GFN1-xTB (tight binding) gives CGe₈Si₃ in P3m1, no. 156 a density of states within about 0.4 eV of the Fermi level of 0.119 states/eV per atom.
MACE-MPA-0+D3(BJ) (machine-learned potential) predicts that Ba₃Lu₄O₉ in R32, no. 155 (remark: without LO-TO splitting) has a top optical phonon of 668 cm⁻¹.
PET-OMAD-S+D3(BJ) (machine-learned potential) predicts that roquesite (copper indium disulfide) has a volume of 20.1 Å³ per atom. In experiments on it, the volume is 21.20 Å³/atom (diffraction).
PBEsol gives CuMnAs in P4/nmm, no. 129 ((001) plane strained biaxially by -1%) (remark: not the ground state) a strain normal to the (001) plane of 0.774 %.
DD-RSH-CAM gives InSnF₅ in Immm, no. 71 ((001) plane strained biaxially by +0.75%) a calculated band gap of 4.95 eV.
PBEsol gives Ti₃Ga₅ in Pmmm, no. 47 a lowest optical phonon at the zone centre (negative if imaginary) of 107.7 cm⁻¹.
r2SCAN gives CuAuSn2Sb2 in P-4m2 (remark: doubtful) a highest zone-centre vibration of the computed cell of 128.6 cm⁻¹.
LDA predicts that β1-Cu₃Al in Fm3̄m, no. 225 (-1% uniaxial strain parallel to [001]) has a volume of 11.7 Å³ per atom.
r2SCAN gives LaNi₂Ga in R3̄m, no. 166 a density of states within about 0.2 eV of the Fermi level of 0.709 states/eV per atom and a mean Fermi velocity of 4.065 10⁵ m/s.
PBEsol+U gives ThSi2-type YSi2 in I41/amd a density of states within about 0.2 eV of the Fermi level of 0.402 states/eV per atom.
PBEsol gives YScGe₂O₇ in C2, no. 5 a static permittivity of 12.3.
PBEsol predicts that Y₃PdAg₂ in P4/mmm, no. 123 has a volume of 22.2 Å³ per atom.
rVV10 gives Au₂Al₂SeTe₃ in P3m1, no. 156 a density of 6.669 g/cm³, a mean distance to the nearest neighbour of 2.596 Å, a lattice constant a of 3.992 Å, a lattice constant c of 16.41 Å and a mean distance from the Au site to its 4 nearest neighbours of 2.780 Å.
PBEsol predicts that FeCoPt₂Ni₄ in C222, no. 21 has a bulk modulus of 237 GPa.
PET-MAD-S 1.6 (machine-learned potential) gives Ga₂AlPBi₂ in I4̄m2, no. 119 an energy of formation of -0.07 eV per atom.
PBEsol gives Al₅P₂As₂Sb in R3m, no. 160 (remark: doubtful: the gap is so narrow that the bands may be inverted) a hole mass (harmonic mean over directions) of 0.281 m_e.